Sb2SeTe2 in No. 160, +2% [11-20] uniaxial strain | HSE06 (remark: doubtful) | calculated band gap: 0.59 eV [expt.: unstrained Sb2SeTe2 (alloy, R-3m): band gap 0.38 eV (4.2 K, infrared transmission)]
Ti-Mn-Fe compound Ti2MnFe in No. 123 | CHGNet 0.3.0 (machine-learned potential) (remark: without LO-TO splitting) | highest zone-center phonon frequency: 267 cm⁻¹